Computed values

We ran GGA-PBEsol on Al2Pd3Zn (P4/mmm) and found that its bulk modulus is 168 GPa.

When orthorhombic AlMoTiZn (#47) is calculated with DFT-LDA (remark: doubtful: it includes the strain energy of another functional's geometry), the formation enthalpy is -0.26 eV per atom.

We ran GGA-PBEsol on monoclinic CsKLi₂Se₄Zr (#3) (-3% uniaxial strain along [100], other dimensions held) and found that its static k value is 10.7.

When tetragonal IrMo₂Si₃ (#123) (+2% biaxial strain in the (110) plane) is calculated with GGA-PBEsol, the density of states N(E) averaged over approximately E_F ± 0.2 eV is 0.642 states/eV per atom, the E(ε) − E(0) is 10.64 meV per atom and the average in-plane normal stress (+ tensile, − compressive) is 5.923 GPa.

We ran r²SCAN on hexagonal CoGeTi (#194) (remark: doubtful: a missing or small moment may come from starting with too little spin, or none; without LO-TO splitting) and found that its top zone-centre optical mode is 353 cm-1.

We ran BEEF-vdW on tetragonal InRh₂Zn (#123) and found that its formation enthalpy is -0.43 eV per atom.

We ran HSE on VSiC2 (Pmn21) (on the lattice of WSiC2) and found that its magnetization M is 0.25 μB per atom.

When ScZrTi2P2 (I4mm) is calculated with PET-OMat-S (machine-learned potential), the elastic constant C44 is 96.52 GPa, the ν_VRH is 0.232, the polycrystalline longitudinal sound velocity is 7.094 km s⁻¹, the v_t (polycrystal) is 4.194 km s⁻¹ and the elastic-constant Debye temperature T_D is 543.1 K.

When tetragonal AgCl₄Ga (#82) is calculated with MS2 (remark: doubtful: it includes the strain energy of another functional's geometry), the formation enthalpy is -0.95 eV per atom.

When trigonal Al₂Co₃Ga (#164) is calculated with GGA-PBEsol, the formation enthalpy is -0.54 eV per atom.

We ran HSE on rhombohedral Bi₂CaHfO₆ (#146) (-1.2% biaxial strain in the (0001) plane) and found that its unit cell dimension a is 5.859 Å, its unit-cell edge length c is 15.12 Å, its ρ is 8.118 g/cc, its average nearest-neighbour interatomic distance is 2.139 Å, its minimum first-shell distance around Bi is 2.196 Å and its maximum distance from Bi to its first-shell neighbors is 2.654 Å.

When MgTe (R-3m) (-3% uniaxial strain along [11-20]) is calculated with DFT-LDA, the computed E_g is 1.99 eV. When unstrained MgTe (phase not stated) is measured, the band gap is 3.49 eV.

When tetragonal Cl₂CrO₂Sr₂ (#139) is calculated with PBEsol+SOC (remark: not the ground state), the magnetization M is 0.57 μB per atom.

We ran PBEsol+U on tetragonal CuPS₃ (#136) (at 8 GPa) and found that its computed direct gap E_g,dir is 1.144 eV. In the lab, CuPS3 (P42/mnm) at ambient pressure shows a band gap of 2.2 eV (298 K, UV-vis diffuse reflectance).

We ran HSE on Nb2Ni3Co (R-3m) (at 7.5 GPa) and found that its lowest optical-branch frequency at the BZ center (negative for an imaginary mode) is 31.51 cm-1.

We ran r2SCAN0 on tetragonal Al₃P₂Sb (#115) and found that its cell volume per atom is 23.0 Å³ per atom.